When Li (Fm-3m) is measured, the volume is 21.35 Å³/atom (diffraction).
Q: What does DFT-PBEsol give for face-centered cubic Li?
A: The volume is 20.2 Å³ per atom.

Task: estimate the DFT (LDA) result for Ga$_3$NP$_2$ in P3m1, trigonal.
Answer: formation energy -0.30 eV per atom

Experiment gives GeTe (Fm-3m) a volume of 26.81 Å³/atom (diffraction).
Q: What does rSCAN give for α-GeTe in R3m, rhombohedral?
A: The volume is 28.2 Å³ per atom.

In experiments on unstrained ZnS (zincblende, F-43m), the electron mass is 0.3 m_e (298 K).
Task: estimate the r2SCAN+D3(BJ) result for cubic ZnS ((001) plane strained biaxially by +0.8%).
Answer: electron effective mass 0.20 electron masses

Q: What does DFT-PBEsol give for TaNbC in P3m1 (on the lattice of TaNbN)?
A: The phonon-limited resistivity at 300 K is 23.7 μΩ cm.

Task: estimate the DFT-PBEsol result for PdZnF$_6$ in R$\bar{3}$, rhombohedral (lattice fixed to that of PdCdF$_6$).
Answer: computed smallest direct gap 1.384 eV

Q: What does DFT-PBEsol give for Ti$_2$VCN$_2$ in P3m1, trigonal?
A: The lowest optical phonon at the zone centre (negative if imaginary) is 178.8 cm⁻¹.

Task: estimate the GW (G₀W₀@PBE) result for AlBP$_2$ in R3m, rhombohedral.
Answer: computed band gap 1.18 eV

Task: estimate the TPSS result for Al3BN4 in P-43m.
Answer: energy of mixing from BN and AlN in the F-43m structure 216.3 meV/atom

Experimentally, NbP (I41md) has a highest zone-centre phonon of 389.2 cm⁻¹ (non-centrosymmetric body-centred tetragonal (NbAs type), single crystal, 300 K, polarized micro-Raman).
Q: What does DFT-PBEsol give for NbP in I4$_1$md, tetragonal (remark: without LO-TO splitting)?
A: The highest zone-center phonon is 390 cm⁻¹.

As measured, SnO2 (P42/mnm) has a shear modulus of 98 GPa (polycrystal, ultrasonic), a Young's modulus of 263 GPa (298 K), a C11 of 261.7 GPa (single crystal), a C12 of 177 GPa (single crystal, ultrasonic pulse superposition) and a C13 of 155.5 GPa (single crystal).
Task: estimate the DFT-PBEsol result for tetragonal rutile SnO$_2$.
Answer: shear modulus (Hill average) 86.83 GPa, Young's modulus (Hill average) 226.1 GPa, elastic constant C11 226.8 GPa, elastic constant C12 162.2 GPa and elastic constant C13 142.4 GPa

Q: What does DFT-PBEsol give for ordered Mg$_{0.5}$Hg$_{0.5}$Se in P$\bar{4}$m2, tetragonal?
A: The lowest optical phonon at the zone centre (negative if imaginary) is 35.77 cm⁻¹, the mean lattice thermal conductivity at 300 K is 1.769 W/(m K), the lattice thermal conductivity across the c axis at 300 K is 1.978 W/(m K), the lattice thermal conductivity along the c axis at 300 K is 1.351 W/(m K) and the mean lattice thermal conductivity at 300 K with a single isotope of each element is 1.786 W/(m K).